PBE predicts that ordered Hf0.5Ti0.5V2 (F-43m, #216) has a volume of 15.7 Å³ per atom. r2SCAN gives Ir2Co3Mn3Zr2 (R3m, #160) a net moment of 1.46 μB per atom. r2SCAN predicts that WMg3N4 (P-43m, #215) has a density of 3.32 g/cm³, an energy above competing phases of 564 meV/atom and a cohesive energy of 4.54 eV/atom. r2SCAN gives Co3FeP2 (Pmn2_1, #31) a volume of 10.7 Å³ per atom. r2SCAN gives Nb5Ti4O9 (Pmmm, #47) a net moment of 0.00 μB per atom. r2SCAN predicts that BAsO3 (R3) has a density of 1.39 g/cm³ and an energy above competing phases of 42 meV/atom. HSE06 predicts that Cs3GaPb4 (Cmc21) has a calculated least direct gap of 1.10 eV. HSE06 predicts that CdBiTlF6 (P-6, #174) has an energy of formation of -2.22 eV per atom. PBE gives θ-TaN (P-6m2) a shear modulus of 239.6 GPa and a Young's modulus of 582 GPa. Experimentally, TaN (ε, P-62m) has a Young's modulus of 575.65 GPa (293 K). r2SCAN+rVV10 predicts that Al5Cs2F17 (Immm, #71) has a calculated least direct gap of 8.14 eV. PBE predicts that In2SrP2 (P6_3/mmc, #194) has a calculated band gap of 0.18 eV. optB86b-vdW gives TaTeSe (P6_3mc, #186) a volume of 24.2 Å³ per atom. r2SCAN+rVV10 gives Hg3BaSe4 (I222, #23) a calculated band gap of 1.21 eV. r2SCAN predicts that U3SbO4 (P4/mmm, #123) has a volume of 17.3 Å³ per atom. PBE predicts that AlN (Fm-3m) has a shear modulus of 215 GPa and a Young's modulus of 503 GPa. When AlN (P63mc) is measured, the shear modulus is 130 GPa (polycrystal, ultrasonic). When AlN (hexagonal, P63mc) is measured, the Young's modulus is 345 GPa. r2SCANh gives Ba2SiS4 (Pnma, #62) a volume of 26.5 Å³ per atom. r2SCAN gives NiCo3 (Pm-3m, #221) a density of 9.14 g/cm³, an energy above competing phases of 14 meV/atom, a cohesive energy of 4.72 eV/atom and a states at Fermi level of 0.73 per eV per atom. PBE gives NbBaO2N (P3_121, #152) a net moment of 0.00 μB per atom. HSE06 gives TaTl2RbS4 (I-42m, #121) a calculated band gap of 3.36 eV. r2SCAN+rVV10 predicts that Ti3CrRbO8 (Cm, #8) has a bulk modulus of 153 GPa. PBE predicts that Ba2Pb (Pnma) has a density of 5.81 g/cm³, an energy above competing phases of -66 meV/atom, a cohesive energy of 2.79 eV/atom and a states at Fermi level of 0.02 per eV per atom. PBEsol+DMFT at 600 K, paramagnetic predicts that Li2NiMn3O8 (R-3m) (double counting: following, kelvin: 600) has a paramagnet's gap by DMFT of 2.1 eV, a paramagnet's largest lasting local moment along one axis by DMFT of 3.0 μB and a largest instantaneous local moment along one axis by DMFT of 3.14 μB. r2SCAN predicts that GaCoMn2 (P4_122, #91) has a density of 7.57 g/cm³, an energy above competing phases of 77 meV/atom, a cohesive energy of 3.64 eV/atom and a states at Fermi level of 0.52 per eV per atom. r2SCAN+U predicts that MoCrO4 (Cmmm, #65) has a volume of 10.6 Å³ per atom. r2SCAN+U predicts that CrMgK2F6 (Pmc2_1, #26) has a volume of 13.6 Å³ per atom. r2SCAN linear response, mean field gives FeKS2 (C2/c, #15) (transition: Néel) a mean-field Néel temperature by linear response of 2049 K. r2SCAN gives K4Na2TeO6 (P21/c) a calculated least direct gap of 3.13 eV. PBE predicts that Co3La2Ge5 (Ibam, #72) (NM calculation) has a shear modulus of 50 GPa and a Young's modulus of 130 GPa. r2SCAN predicts that Sr2BaSiO5 (I4/mcm, #140) has an energy of formation of -3.22 eV per atom. r2SCAN gives Zn4Pt3Rh (I4/mmm, #139) a net moment of 0.00 μB per atom. r2SCAN gives CuYCs2Sb2 (P-4m2, #115) a density of 4.99 g/cm³, an energy above competing phases of 89 meV/atom and a cohesive energy of 3.08 eV/atom. r2SCAN gives L12 CdPt3 a calculated band gap of 0.00 eV.